formula  space group  system  theory  average volume per atom [A^3/atom]  experiment
SnBaF6  R-3m, No. 166  [11-20] axis strained uniaxially by -1%  r²SCAN  15  -
Zn2P2Se5S  P1  -  rVV10  23  -
Sn2TiO4  P42/mbc  -  PBEsol  15  -
GaS  Pnnm  -  PET-OMAD-S (machine-learned potential)  21  GaS (P63/mmc): volume = 21.57 Å³/atom (diffraction)
Al4Pt2RhAg  P4mm, No. 99  -  HSE06  15  -
Ag5MgSr  I-4m2, No. 119  -  r²SCAN  21  -
ordered GaP0.75As0.25  P3m1, No. 156  (11-20) biaxial strain, ε = +0.5%  PBEsol  21  -
BiTaNa2O6  R3, No. 146  (10-10) biaxial strain, ε = -1.6%  r²SCAN  12  -
Zr2P  P4/nmm, No. 129  -  r²SCAN+SOC  19  -
Nb5TaN3  Cm, No. 8  -  PET-OMat-S (machine-learned potential)  14  -
Mn2V  I4/mmm, No. 139  -  HSE06  11  -
SnCdCuAgS4  I-4, No. 82  -  r²SCAN  23  -
TiVCN  R3m, No. 160  at 7.5 GPa  r²SCAN  9  -
AgAl7  P2/m  -  EAM (force field)  17  -
ordered Hg0.2Zn0.8Te  R3m, No. 160  [1-100] axis strained uniaxially by -1.5%  r²SCAN  30  -
LaAg3Al2  Cmmm  -  PBEsol  20  LaAg3Al2 (P6/mmm): volume = 20.21 Å³/atom (diffraction)
ordered Sn0.1Ge0.3Si0.6  I-4m2, No. 119  -  HSE06  22  -
ordered In0.5Ga0.5Te  I4/mcm, No. 140  [100] axis strained uniaxially by -1%  r²SCAN  31  -
Al2Ag2La  I4/mmm, No. 139  [110] axis strained uniaxially by +3%  r²SCAN+D3(BJ)+SOC  21  -
monoclinic wolframite NbScO4  -  -  HISS  11  -
Zr2SnSe3Te3  Cm, No. 8  -  r²SCAN+rVV10  29  -
WTa  P2_1/m, No. 11  -  HSE06  17  -
BaCuIn3  I-4m2  -  PBEsol  26  -
BiAcRb2S4  P2/m, No. 10  at 4 GPa  PET-OMat-S (machine-learned potential)  29  -
ullmannite-type BiIrSe  -  -  r²SCAN  21  -
Sr3GeO5  P-43m, No. 215  at 5 GPa  r²SCAN+D3(BJ)  16  -
Hf4N  Pm-3m, No. 221  -  r²SCAN  18  -
Al5GaSb6  P-4m2, No. 115  -  PBEsol  29  -
GaAuNiSr  R3m, No. 160  -  r²SCAN+rVV10  21  -
Sr3Ca3As4P2  P-62m, No. 189  -  PET-OMAD-S (machine-learned potential)  27  -
In4NP2As  Cm, No. 8  -  HSE06  23  -
Sn3HfSSe7  P3m1, No. 156  -  LDA  24  -